PET-OMat-S (machine-learned potential) gives Al6Co2NiPtRh2 (Imm2) a V/N of 13 Å³ per atom.
DFT (PBEsol) gives full-Heusler AlMnNi2 a V/N of 12 Å³ per atom.
DFT (PBEsol) predicts that KRb3Bi8 (P-4m2) has a ρ_calc of 7.615 g/cm3, a mean NN distance of 3.489 Å, a lattice parameter a of 6.643 Å, a lattice parameter c of 9.723 Å, an average distance from K to its 16 nearest neighbors of 3.973 Å and an average distance from Rb to its 16 nearest neighbors of 3.988 Å.
DFT (PBE) predicts that Co3S2Sn2 (R-3m) has a density of states within about 0.4 eV of the Fermi energy of 0.508 states/eV per atom, a spin polarization near the Fermi level of 23.36 % and a largest local magnetic moment (spin contribution) of 0.343 Bohr magnetons. As measured, it has an ordered moment of 0.3 μB (rhombohedral shandite, for Co, earlier transport measurements as cited).
DFT (PBE) predicts that Cl on the Se site (site 3 of 4) in MoSe2TaTe2 (P1) (1 in 8) (remark: doubtful) has a density of states within about 0.4 eV of the Fermi energy of 0.424 states/eV per atom.
HSE06@PBE predicts that the (11-20) facet of AlGa2N3 (P3m1) (9.5 Å film) has an E_vac − E_CBM of 3.4 eV.
optB88-vdW gives the (001) facet of MnP-type GePd (9.3 Å film) a vacuum work function of 4.7 eV.
PBE0@PBE predicts that the (110) surface of rutile ZnF2 (P42/mnm) (13.6 Å film) has an E_vac − E_CBM of 4.2 eV.
r2SCAN meta-GGA gives the (100) facet of ordered In0.5Al0.5P (P-4m2) (14.0 Å film) a mean NN distance of 2.422 Å, a separation of the film's two opposite outermost atomic planes of 12.74 Å and a smallest interatomic separation of 2.320 Å.
DFT (PBEsol) predicts that the (111) facet of bcc Fe (5.7 Å film) has a net magnetic moment μ of 2.7 μ_B/atom.
r2SCAN meta-GGA gives a neutral Sn self-interstitial in ordered Si0.5Sn0.5 (P3m1) (36-atom cell, Si-rich) (remark: doubtful: it includes the strain energy of another functional's geometry) a formation energy of 2.5 eV.
DFT (PBE) gives a neutral missing Ti atom in a sheet of MgSnTe4Ti (28-atom cell, from the pure elements) a formation energy of 1.8 eV.
PET-OMat-S (machine-learned potential) predicts that GaSe (I4/mcm) has a V/N of 24 Å³ per atom. When GaSe (P63/mmc) is measured, the volume is 24.13 Å³/atom (diffraction).
PET-OMat-S (machine-learned potential) predicts that Fe3CoNi4 (Pm) has a K0 of 161 GPa.
DFT (PBEsol) predicts that HfN3TiZr (Imm2) has a V/N of 11 Å³ per atom.
DFT (PBE) predicts that P on the C site (site 4 of 5) in ordered Sn0.2Si0.8C (P3m1) (1 in 15) has a lattice parameter a of 3.235 Å, a lattice parameter c of 13.32 Å, a ⟨dNN⟩ (dopant site, 3-fold coordination) of 2.233 Å and a volumetric strain based on volume per atom of 3.981 %.
HSE06@PBE gives the (100) surface of ZrO2 (Pca21) (7.9 Å film) an ionization energy of 8.5 eV.
AM05 predicts that K2TiF6 (P-3m1) has a formation enthalpy of -3.2 eV per atom.
DFT (PBE) gives a neutral missing O atom in Cs2O (R-3m) (36-atom cell) a calculated widest gap in the density of states around EF of 0.379 eV and a calculated ε(lowest unoccupied) − ε(highest occupied) of 0.000 eV. Experimentally, undoped Cs2O (R-3m) has a band gap of 1.65 eV (powder, 4.2 K, optical absorption).
DFT (PBEsol) predicts that the (110) surface of TiNbGe4 (F222) (6.6 Å film) has a density of states within about 0.2 eV of the Fermi energy of 0.530 states/eV per atom.
DFT (PBE) predicts that Sn on the In site in BGa2InP4 (P3m1) (1 in 4) has a density of states within about 0.4 eV of the Fermi energy of 0.093 states/eV per atom.
DFT (PBE) predicts that the (11-20) surface of CuPt-ordered InGaSb2 (R3m) (8.9 Å film) (remark: doubtful: it includes the strain energy of another functional's geometry) has a surface energy of 0.4 J m⁻².
DFT-LDA gives the (11-20) facet of AgCrSeTe (R3m) (7.5 Å film) a surface energy of 0.6 J m⁻².
DFT (PBEsol) gives the (10-10) facet of ordered Ta0.5Nb0.5N (P-3m1) (10.0 Å film) a mean NN distance of 2.160 Å, a separation of the film's two opposite outermost atomic planes of 8.768 Å and a smallest interatomic separation of 2.079 Å.